DFT results

Calculations on cubic NiCaH3 in Pm-3m, No. 221 with DFT (PBEsol) yield a cell parameter a of 3.482 Å. In experiments on it, a = 3.551 Å (diffraction).
With DFT (r2SCAN), we obtain for a sheet of Pb4SSe2Te (remark: doubtful: it includes the strain energy of another functional's geometry) a formation enthalpy of -0.52 eV atom⁻¹.
With MEAM (force field), we obtain for L12 NiPt3 in Pm-3m a shear modulus (VRH average) of 75.49 GPa, a Hill-averaged Young's modulus of 206.7 GPa and a mixing enthalpy (reference states: Pt and Ni, both in space group Fm-3m) of -112.7 meV atom⁻¹.
With DFT (PBE), we obtain for the (10-10) facet of trigonal SiNb2N3 in P-3m1, No. 164 (5.0 Å slab) a surface energy σ of 1.66 J/m².
With DFT (LDA), we obtain for In substituting for Ge (site 2 of 2) in Ge5SiN8 in I-4 (1 in 10) a total spin magnetic moment of the cell of 1 Bohr magnetons and a maximum atom-resolved spin moment of 0.291 Bohr magnetons.
With DFT (PBE), we obtain for the (11-20) facet of rhombohedral WSiC2 in R3m, No. 160 (7.8 Å slab) a surface energy σ of 1.92 J/m².
Calculations on CoAs in Pnma with DFT (LDA) yield a N(E) within ~0.2 eV of EF of 0.789 states/eV per atom and a maximum atom-resolved spin moment of 0.000 Bohr magnetons.
Calculations on the (010) facet of monoclinic Al2GeSiO7 in Cm, No. 8 (7.8 Å slab) with WC (remark: doubtful: it includes the strain energy of another functional's geometry) yield a surface energy σ of 1.64 J/m².
Calculations on a sheet of SnGeSe2 in Pmc21 (2 layers) with rev-vdW-DF2 (remark: doubtful) yield a valence band maximum below the vacuum level of 4.94 eV.
Calculations on a substitutional C impurity at the Ge site in tetragonal SnSiGe2 in P-4m2, No. 115 (on 1 of 16 sublattice sites) with DFT (r2SCAN) yield a substitution energy E_sub of 1.83 eV.
With DFT (LDA), we obtain for the (010) surface of NbVO5 in Cm (7.4 Å film) an E_vac − E_CBM of 5.36 eV.
With rigid-ion Morse (force field), we obtain for the (001) facet of karrooite (magnesium dititanate) in Cmcm, No. 63 (10.1 Å slab) a surface energy σ of 1.41 J/m².
With DFT (r2SCAN), we obtain for a substitutional O impurity at the F site in alpha-quartz-type beryllium fluoride (dopant: O, 5.56%) a cell parameter a of 4.665 Å, a cell length c of 5.138 Å, an average bond length at the dopant site (2 nearest neighbors) of 1.607 Å and a ΔV/V (per-atom volumes) of 0.651 %.
Calculations on the (100) facet of FeB-type hafnium monosilicide in Pnma, No. 62 (17.1 Å slab) with DFT (r2SCAN) yield an average nearest-neighbor distance of 2.557 Å, a height difference between the highest and lowest nuclei in the film of 15.50 Å and a shortest interatomic distance of 2.420 Å.
With DFT (PBEsol), we obtain for a neutral F interstitial in Li2TaNbO6 in R3 (40-atom cell) a total spin magnetic moment of the cell of 1 Bohr magnetons and a maximum atom-resolved spin moment of 0.158 Bohr magnetons.
With DFT (r2SCAN), we obtain for the (100) facet of orthorhombic RbCsO2 in Imm2, No. 44 (4.2 Å slab) a surface energy σ of 0.35 J/m².
Calculations on the (010) facet of wolframite-type scandium tantalate (17.0 Å slab) with MACE-MPA-0 (machine-learned potential) yield a surface energy σ of 0.77 J/m².
With DFT (PBEsol), we obtain for a (0001) film of Sn2Cr (thickness of about 7 Å, with substitution of the outermost Cr by Mo) an average nearest-neighbor distance of 2.804 Å, a thickness excluding van der Waals radii of 5.263 Å and a distance from a substituted site to the nearest host atom in the film of 2.659 Å.
Calculations on tetragonal PZT 50/50 in P4mm, No. 99 with DFT (PBE) yield a hole conductivity effective mass (directional harmonic mean) of 0.583 m_0.
With r2SCAN+rVV10, we obtain for neutral antisite Te on the Se sublattice (site 1 of 4) in trigonal W3TaSe4Te4 in P3m1, No. 156 (supercell size: 36 atoms, reference: pure elements) an energy of formation of 0.63 eV.
With DFT (PBEsol), we obtain for the (001) facet of cubic palladium diantimonide in Pa-3, No. 205 (6.6 Å slab) a computed bandgap energy of 0.00 eV. Experiment gives bulk PdSb2 (Pa-3) a band gap of 0 eV (a metal, no gap).
Calculations on Si substituting for Al (site 2 of 2) in Ga5Al2PAs6 in Cm (1 in 6) with PET-OMat-S (machine-learned potential) yield a substitution energy E_sub of 1.29 eV.
With DFT (LDA), we obtain for the (100) surface of α-CuV2O6 in P-1 (6.7 Å film) a surface energy σ of 0.64 J/m².
Calculations on orthorhombic ZnGe2O5 in Cmcm, No. 63 with DFT (PBE) yield an incompressibility of 166 GPa.
Calculations on a sheet of cobalt(II) chloride with DFT (r2SCAN) yield a maximum atom-resolved spin moment of 2.606 Bohr magnetons.
Calculations on Hg substituting for In in InGaN2 in P3m1 (1 in 9) with SCAN yield a total spin magnetic moment of the cell of 1 Bohr magnetons and a maximum atom-resolved spin moment of 0.174 Bohr magnetons.
Calculations on monoclinic Al6SbPAs4 in Cm, No. 8 with DFT (PBE) yield a volume per atom of 24.1 Å^3/atom.
With HSE06@PBE, we obtain for a sheet of trigonal MoSSe in P-3m1, No. 164 (4 layers thick) a computed Eg (direct) of 2.223 eV.
With DFT (r2SCAN), we obtain for the neutral Li interstitial in monoclinic Cd5S2SeTe2 in Cm, No. 8 (supercell of 30 atoms) (remark: doubtful: the moment doesn't fit the electron count, so bands are partly filled on this k-mesh) a total spin magnetic moment of the cell of 0.555 Bohr magnetons and a maximum atom-resolved spin moment of 0.029 Bohr magnetons.
With DFT (PBE), we obtain for a neutral Ba vacancy defect in tetragonal BTO (supercell of 40 atoms) a mean radial shift ⟨Δr⟩ of the defect's first neighbours (negative if inward) of 0.046 Å and a maximum change in position of a host atom of 0.073 Å.
Calculations on Au substituting for Cu in MoIrCuAl6 in Cm (1 in 4) with DFT (PBEsol) yield a N(E) within ~0.4 eV of EF of 0.444 states/eV per atom.
Calculations on a substitutional Sn impurity at the Ga site (site 2 of 2) in rhombohedral Ga2InScO6 in R3, No. 146 (dopant: Sn, 12.5%) with DFT (PBE) yield a cell parameter a of 5.324 Å, a cell length c of 14.21 Å, an average bond length at the dopant site (6 nearest neighbors) of 2.150 Å and a ΔV/V (per-atom volumes) of 2.530 %.